When hexagonal Cl1 H2 Sc1(11-20) (P6/mmm) (slab thickness = 3.6 Å) is calculated with PET-OMat-S (machine-learned potential), the surface energy is 0.36 J/m².
When trigonal Al1 B1 N1 P1(11-20) (P3m1) (slab thickness = 11.1 Å) is calculated with DFT (PBEsol) (remark: doubtful: it includes the strain energy of another functional's geometry), the surface energy is 1.42 J/m².
We ran WC on α-Fe(111) (slab thickness = 7.2 Å) (remark: doubtful: it includes the strain energy of another functional's geometry) and found that its surface energy is 3.20 J/m². Experimentally, Fe (Im-3m) has a mean surface energy of 2.475 J/m² (extrapolated to 0 K, from the liquid's surface tension).
When the (001) surface of Ta2NbGe6 (C222) (6.8 Å film) is calculated with r2SCAN meta-GGA (remark: doubtful: it includes the strain energy of another functional's geometry), the surface energy is 1.97 J/m².
We ran DFT-LDA on the (100) surface of KLaTi2O6 (I-42m) (5.5 Å film) and found that its surface energy is 1.11 J/m².
When orthorhombic Br1 Cs1 I5 Rb1 Si1(010) (Imm2) (slab thickness = 11.9 Å) is calculated with PET-OMat-S+D3(BJ) (machine-learned potential), the surface energy is 0.17 J/m².
When marcasite-type OsSb2(100) (slab thickness = 11.9 Å) is calculated with DFT-LDA, the surface energy is 2.27 J/m².
When orthorhombic MnP(001) (Pnma) (slab thickness = 8.8 Å) is calculated with DFT (PBE), the surface energy is 1.96 J/m².
When marcasite-type OsP2(010) (slab thickness = 17.7 Å) is calculated with r2SCAN meta-GGA, the surface energy is 2.00 J/m².
We ran r2SCAN meta-GGA on the (010) surface of TiMoCo (Ima2) (8.8 Å film) (remark: doubtful: it includes the strain energy of another functional's geometry) and found that its surface energy is 2.82 J/m².
We ran SevenNet-l3i5 (machine-learned potential) on wurtzite CuCl(11-20) (P63mc) (slab thickness = 7.4 Å) and found that its surface energy is 0.00 J/m².
We ran PET-OMAD-S (machine-learned potential) on the (010) surface of In2AuSb3 (Imm2) (20.9 Å film) and found that its surface energy is 0.35 J/m².
When the (11-20) surface of ZnSiP2 (P3m1) (5.7 Å film) is calculated with PET-OMat-S (machine-learned potential), the surface energy is 0.55 J/m².
When hexagonal close-packed Rh(0001) (slab thickness = 11.0 Å) is calculated with MEAM (force field), the surface energy is 2.53 J/m².
When fluorite-type ScH2(110) (Fm-3m) (slab thickness = 5.0 Å) is calculated with r2SCAN meta-GGA, the surface energy is 1.38 J/m².
We ran r2SCAN meta-GGA on β-LiAg(110) (Pm-3m) (slab thickness = 11.1 Å) and found that its surface energy is 0.68 J/m².